Compound & Symmetry & Case & Functional & Remark & Result & expt. \\
\hline
gittinsite (CaZrSi$_2$O$_7$) & - & - & r2SCAN meta-GGA & without LO-TO splitting & highest phonon wavenumber at q = 0 (without LO–TO splitting) 1039 cm⁻¹ & - \\
cubic V$_2$MoRh & Fm$\bar{3}$m & - & DFT (PBEsol) & - & bulk modulus B$_0$ 251 GPa & - \\
rhombohedral CaIn$_2$SnO$_6$ & R3 & (10$\bar{1}$0) plane strained biaxially by +1.5% & MACE-MPA-0 (machine-learned potential) & - & strain energy 3.874 meV/atom; mean in-plane stress σ$_∥$ (positive = tensile) 3.025 GPa & - \\
L10 VPt & - & (001) plane strained biaxially by -1% & LAK & - & average volume per atom 14 Å³ per atom & unstrained VPt (P4/mmm): volume 14.08 Å³/atom (diffraction) \\